Simulation summary

Q: What does DFT-LDA give for a neutral Mo vacancy in WMoS4 (R3m) (24-atom cell) (remark: doubtful: the moment doesn't fit the electron count, so bands are partly filled on this k-mesh)?
A: The total magnetization of the cell is 1.839 μ_B and the maximum site-projected spin moment is 0.200 μ_B.

Q: What does GGA-PBE give for the (11-20) surface of Ga2PSb (P3m1) (6.2 Å film)?
A: The surface energy is 0.4 J m-2.

Q: What does DFT-LDA give for a sheet of PbTiBr6 (R3) (4 layers)?
A: The energy of cleavage is 0.2 J m-2.

Q: What does GGA-PBE give for the (100) surface of zhangpeishanite (BaFCl) (11.1 Å thin film)?
A: The conduction band minimum below the vacuum level is 1.2 eV.

Task: estimate the WC result for the neutral N self-interstitial (N_i) in HfVN2 (P3m1) ((0001) biaxial strain ε = +2.4%, 36-atom cell, relative to the pure elements) (remark: doubtful: it includes the strain energy of another functional's geometry).
Answer: defect formation enthalpy ΔH_f 2.2 eV

Task: estimate the DFT-LDA result for the (11-20) surface of 2H-aluminum phosphide (3.9 Å thin film).
Answer: E_vac − E_VBM 5.9 eV

Q: What does GGA-PBE give for the (0001) surface of RuCo2 (P-3m1) (12.5 Å thin film)?
A: The average nearest-neighbor distance is 2.510 angstrom, the slab thickness between the outermost nuclei is 10.37 angstrom and the shortest interatomic distance d_min is 2.457 angstrom.

Task: estimate the GGA-PBE result for Heusler VCo2Sn.
Answer: volume per atom 14 Å3/atom
When it is measured, the volume is 13.37 Å³/atom (diffraction).

Q: What does GGA-PBE give for the (110) surface of In (indium) (Im-3m) (21.5 Å thin film)?
A: The WF is 3.8 eV.
When In (I4/mmm) is measured, the work function is 4.1 eV (approximate).

Task: estimate the r2SCAN meta-GGA result for Ba2TaSnO6 (P4/mmm).
Answer: unit-cell parameter a 4.157 angstrom and c 8.418 angstrom

Q: What does r2SCAN meta-GGA give for La2NiS4 (I4/mmm) (remark: doubtful: it includes the strain energy of another functional's geometry)?
A: The formation energy from the elements is -1.8 eV atom⁻¹.

Q: What does GGA-PBEsol give for Y3LuNi4Sb4 (P-43m)?
A: The G_Hill is 63.74 GPa, the VRH-averaged elastic modulus E is 158.5 GPa, the maximum zone-centre vibrational frequency of the computational cell is 212.0 cm⁻¹, the ΔH_mix relative to LuNiSb (F-43m) and YNiSb (F-43m) is 1.838 meV atom⁻¹, the Hill-averaged Poisson ratio is 0.243 and the polycrystalline longitudinal sound velocity is 4.871 km/s.

Q: What does GGA-PBEsol give for the (11-20) surface of MgSiAs2 (magnesium silicon arsenide) (P3m1) (10.1 Å thin film)?
A: The E_vac − E_VBM is 4.7 eV.

Task: estimate the GGA-PBE result for the (110) surface of Fe2CoPd (P4/mmm) (7.8 Å film).
Answer: average nearest-neighbor distance 2.459 angstrom, slab thickness between the outermost nuclei 5.900 angstrom and shortest interatomic distance d_min 2.377 angstrom

Task: estimate the PET-OMat-S (machine-learned potential) result for In2GaAl2N5 (Imm2).
Answer: incompressibility 151 GPa

Task: estimate the GGA-PBEsol result for Co2PdPt3Ni2 (Amm2).
Answer: formation energy from the elements -0.1 eV atom⁻¹

Q: What does PET-OMat-S (machine-learned potential) give for Se on the As site (SeAs) (next to 4 Ga) in Ga2AlPAs2 (P3m1) (1 out of 8)?
A: The substitution energy E_sub is -0.1 eV.

Q: What does r2SCAN+D3(BJ) give for Bi substituting for Ti in a sheet of ZrTiP2Cl2 (1 in 6) (remark: doubtful)?
A: The conduction band minimum below the vacuum level is 5.6 eV.

Q: What does GGA-PBE give for a (110) film of InN (about 11 Å thick, with Al for the outermost In)?
A: The calculated energy gap is 0.3 eV.

Q: What does PBEsol+D3(BJ) give for Cd8S4TeSe3 (P3m1) (remark: doubtful: it includes the strain energy of another functional's geometry)?
A: The ΔH_mix relative to Cd2SSe (P3m1) and Cd2STe (P3m1) is 1.215 meV atom⁻¹.

Task: estimate the GGA-PBEsol result for sphalerite (zinc sulfide).
Answer: volume per atom 19 Å3/atom
Experiment gives ZnS (F-43m) a volume of 19.78 Å³/atom (diffraction).

Task: estimate the GGA-PBE result for the (110) surface of TaVC2 (P4/mmm) (10.9 Å film).
Answer: mean density of states in a window of roughly ±0.2 eV centred on E_F 0.545 states/eV per atom

Q: What does SevenNet-l3i5+D3(BJ) (machine-learned potential) give for a neutral Ga vacancy in GaAlN2 (P4/mmm) (under +0.8% of biaxial strain in the (001) plane, 32-atom cell, from the pure elements)?
A: The defect formation enthalpy ΔH_f is 4.3 eV.

Task: estimate the HSE06 hybrid DFT result for a (100) film of ScIn3Te4 (about 8 Å thick, with S for the outermost Te).
Answer: calculated energy gap 1.3 eV